DFT results

compound	space group	system	functional	remark	result	experiment
ZrCuAl	Imma	-	LDA	doubtful: a missing or small moment may come from starting with too little spin, or none	net magnetic moment 0.00 μB per atom	-
Rh5PtNi4	P3m1	-3.6% uniaxial strain along [0001], other dimensions held	HSE06	-	computed band gap 0.00 eV	-
Y$_{2}$ScTiO$_{6}$	R$\bar{3}$	-	PBEsol	-	reflectance at 589 nm 12.42 %; refractive index at 589 nm 2.075; extinction coefficient at 589 nm 0.148; refractive index at 193 nm 2.610; extinction coefficient at 193 nm 1.118	-
TiRhCoPb	R3m	-	r²SCAN	-	net magnetic moment 0.00 μB per atom	-
UNi$_{5}$Al$_{2}$	I4/mmm	-	MACE-MPA-0 (machine-learned potential)	-	volume 13.1 Å³ per atom	-
Cu$_{2}$SiSe$_{3}$	Cc	-2.4% equibiaxial strain in (010)	HSE06	-	mean electron effective mass 0.16 electron masses	-
Y$_{4}$Sc$_{3}$	I4/mmm	-	BEEF-vdW	-	formation energy 0.06 eV per atom	-
BaSrCrSnO$_{6}$	F$\bar{4}$3m	-	r²SCAN	-	lattice constant a 7.983 Å; density 6.419 g/cm³; mean distance to the nearest neighbour 2.126 Å	-
cadmium metaborate	I4/m	under uniaxial strain of -1.2% in the [001] direction	MACE-MPA-0 (machine-learned potential)	-	volume 10.8 Å³ per atom	-
NpNi$_{2}$Sn$_{2}$	I4/mmm	-	LDA	-	density of states within about 0.4 eV of the Fermi level 2.644 states/eV per atom; spin polarisation near the Fermi level 26.00 %; largest spin moment on one atom 3.761 μB	-
AuPbTeF	P4/nmm	-	r²SCAN	-	elastic Debye temperature 167.9 K	-
Fe$_{2}$RhMn$_{3}$Ni$_{2}$	R3m	-	r²SCAN	doubtful	volume 13.0 Å³ per atom	-
CuInSn$_{2}$O$_{6}$	R3	[11$\bar{2}$0] axis strained by +2%, remaining dimensions unchanged	MACE-MPA-0 (machine-learned potential)	-	energy relative to the unstrained cell 3.644 meV/atom; uniaxial stress, positive in tension 4.496 GPa	-
chalcopyrite silver aluminum diselenide	-	under uniaxial strain of -1.6% in the [110] direction	r²SCAN	-	computed band gap 1.79 eV	unstrained AgAlSe2 (I-42d): band gap 2.55 eV
LaTiNbO6	P-31c	-	SevenNet-l3i5 (machine-learned potential)	without LO-TO splitting	highest zone-center phonon frequency 693 cm⁻¹	-
hexagonal tungsten monocarbide	P$\bar{6}$m2	-	SCAN	-	density of states within about 0.2 eV of the Fermi level 0.136 states/eV per atom	-